First-principles data

W3O6(BO3)2 [Cm]; r2SCAN; mean atomic volume 13.7 A^3/atom
chalcopyrite ZnSiP2 [I-42d]; r2SCAN; mean atomic volume 18.9 A^3/atom
ScMg [Fd-3m]; r2SCAN; mean atomic volume 23.6 A^3/atom
W3Re2B4C3 [P3m1]; r2SCAN; mean atomic volume 9.8 A^3/atom
BiSbOS2 [P21/m]; r²SCAN+rVV10; mean atomic volume 21.1 A^3/atom
SrAu4Zn2 [I4/mmm]; r²SCAN+rVV10; mean atomic volume 18.7 A^3/atom
ZrTaTe6 [Pm]; r²SCAN+rVV10; mean atomic volume 28.3 A^3/atom
Tl3Se2 [R-3m]; r2SCAN; mean atomic volume 30.1 A^3/atom
Hg3OCl [P-1]; r²SCAN+rVV10; mean atomic volume 23.9 A^3/atom; vs experiment: Hg3OCl (C2/c): volume 22.50 Å³/atom (diffraction)
RbCa2RhH8 [P-3m1]; r2SCAN; mean atomic volume 16.0 A^3/atom
ordered Ba0.5Ca0.5Ni2P2 [P4/mmm]; r2SCAN; mean atomic volume 16.3 A^3/atom
rhombohedral PbZrO3 [R3m]; LDA; mean atomic volume 14.2 A^3/atom; vs experiment: PbZrO3 (Pbam): volume 14.27 Å³/atom (100 K, diffraction)
CuAsTe2 [R3m]; HSE06; mean atomic volume 26.1 A^3/atom
TlBiS2 (thallium bismuth sulfide) [R3m]; r2SCAN; mean atomic volume 27.6 A^3/atom; vs experiment: TlBiS2 (R-3m): volume 26.59 Å³/atom (295 K, diffraction)
Sr2AsI [R-3m]; r²SCAN+rVV10; mean atomic volume 35.4 A^3/atom
NaPd2Si2 [I4/mmm]; PBEsol; mean atomic volume 16.7 A^3/atom